DFT results

With rVV10, we obtain for gamma-H₄NBr (space group P4/nmm) (remark: without LO-TO splitting) an ω_max(Γ) of 3139 cm⁻¹. In experiments on H4NBr (phase II, disordered cubic (CsCl type), P-43m), the highest zone-centre phonon is 3135 cm⁻¹ (single crystal, 300 K, F2 N-H stretch (nu3), highest Raman-active fundamental, Raman scattering).

Calculations on TaFe₄Pd (space group F-43m) with MACE-MPA-0 (machine-learned potential) (remark: without LO-TO splitting) yield an ω_max(Γ) of 250 cm⁻¹.

Calculations on K₂NaAg₃Sb₂ (space group R-3m) with PET-OMat-S+D3(BJ) (machine-learned potential) (remark: without LO-TO splitting) yield an ω_max(Γ) of 201 cm⁻¹.

Calculations on Ga3AlAs4 (space group Amm2) with GGA-PBEsol (remark: without LO-TO splitting) yield an ω_max(Γ) of 362 cm⁻¹.

Calculations on GaAl₅PAs₅ (space group P3m1) (+2.4% (0001) biaxial strain) with r²SCAN (remark: without LO-TO splitting) yield an ω_max(Γ) of 435 cm⁻¹.

Calculations on MgGa₂Te₄ (space group P-42m) with PET-OMat-S (machine-learned potential) (remark: without LO-TO splitting) yield an ω_max(Γ) of 256 cm⁻¹.

With GGA-PBEsol, we obtain for ZrNbGe2O8 (space group Immm) (at 5 GPa) (remark: without LO-TO splitting) an ω_max(Γ) of 795 cm⁻¹.

Calculations on Sn2CSi (space group P-6m2) with r²SCAN (remark: without LO-TO splitting) yield an ω_max(Γ) of 563 cm⁻¹.

With HSE, we obtain for Ni₂Cu₂Sn (space group I4mm) (remark: without LO-TO splitting) an ω_max(Γ) of 221 cm⁻¹.

Calculations on alpha′-CoFe ((110)-plane biaxial strain: +2.4%, cell clamped out of plane) with HSE (remark: without LO-TO splitting) yield an ω_max(Γ) of 263 cm⁻¹.

Calculations on Ca₂Zn₄S₂TeSe₃ (space group C2) with GGA-PBEsol (remark: without LO-TO splitting) yield an ω_max(Γ) of 295 cm⁻¹.

Calculations on HfSiO₄ (space group P4/nbm) with r²SCAN (remark: without LO-TO splitting) yield an ω_max(Γ) of 920 cm⁻¹. Experimentally, HfSiO4 (I41/amd) has a highest zone-centre phonon of 1022 cm⁻¹ (powder, Raman spectroscopy).

Calculations on MoPt₄ (space group I4/m) with PET-OMat-S (machine-learned potential) (remark: without LO-TO splitting) yield an ω_max(Γ) of 166 cm⁻¹.

Calculations on Cd2Zn2Se3Te (space group Cm) with Stillinger-Weber (force field) (remark: without LO-TO splitting) yield an ω_max(Γ) of 307 cm⁻¹.

With Stillinger-Weber (force field), we obtain for Cd₂Zn₂STe₂Se (space group Pm) (remark: without LO-TO splitting) an ω_max(Γ) of 400 cm⁻¹.

Calculations on Cu₃Ag (space group I4/mmm) with r²SCAN (remark: without LO-TO splitting) yield an ω_max(Γ) of 224 cm⁻¹.

With PET-MAD-S 1.6 (machine-learned potential), we obtain for Cs5AgCl4 (space group I4/mmm) (+1.6% uniaxial strain along [001]) (remark: without LO-TO splitting) an ω_max(Γ) of 131 cm⁻¹.

With HISS, we obtain for Ti₆PdPt (space group Pm-3) (+2.25% (110) biaxial strain) (remark: without LO-TO splitting) an ω_max(Γ) of 309 cm⁻¹.

With PET-OMAD-S (machine-learned potential), we obtain for Mg₂HfO₄ (space group C2/m) (remark: without LO-TO splitting) an ω_max(Γ) of 713 cm⁻¹.

With PET-OMat-S (machine-learned potential), we obtain for CaCo3SnGe (space group P-6m2) (on the lattice of CaRh3SnGe) (remark: without LO-TO splitting) an ω_max(Γ) of 232 cm⁻¹.

Calculations on In2Pb (space group C2/m) with r²SCAN (remark: without LO-TO splitting) yield an ω_max(Γ) of 96 cm⁻¹.

With PET-OMat-S (machine-learned potential), we obtain for NaTbO₂ (space group I4₁/amd) (-0.5% (001) biaxial strain) (remark: without LO-TO splitting) an ω_max(Γ) of 404 cm⁻¹.

Calculations on HfAsP (space group P4/nmm) with PET-OMat-S (machine-learned potential) (remark: without LO-TO splitting) yield an ω_max(Γ) of 311 cm⁻¹.

With r²SCAN, we obtain for CsScS₂ (space group P6₃/mmc) (remark: without LO-TO splitting) an ω_max(Γ) of 364 cm⁻¹.

With PET-OMAD-S (machine-learned potential), we obtain for Hf₂MoSiC₄ (space group P3m1) (remark: without LO-TO splitting) an ω_max(Γ) of 736 cm⁻¹.

Calculations on Pb₃MoO₆ (space group R-3) (in the Ca₃MoO₆ lattice) with r²SCAN (remark: without LO-TO splitting) yield an ω_max(Γ) of 778 cm⁻¹.

Calculations on WTeCl₄ (space group P-1) with rVV10 (remark: without LO-TO splitting) yield an ω_max(Γ) of 358 cm⁻¹.

Calculations on In₆PAs₂Sb₃ (space group P3m1) with GGA-PBEsol (remark: without LO-TO splitting) yield an ω_max(Γ) of 297 cm⁻¹.

With BEEF-vdW, we obtain for CsCaP (space group P4/nmm) (remark: without LO-TO splitting) an ω_max(Γ) of 229 cm⁻¹.

Calculations on CaSc₂Ni₃ (space group P4/mmm) with HSE12s (remark: without LO-TO splitting) yield an ω_max(Γ) of 248 cm⁻¹.

With GGA-PBEsol, we obtain for In₃GaP₂Sb₂ (space group C2) (remark: without LO-TO splitting) an ω_max(Γ) of 332 cm⁻¹.

With DFT-LDA, we obtain for PbHgZn₂S₄ (space group R3m) (remark: without LO-TO splitting) an ω_max(Γ) of 334 cm⁻¹.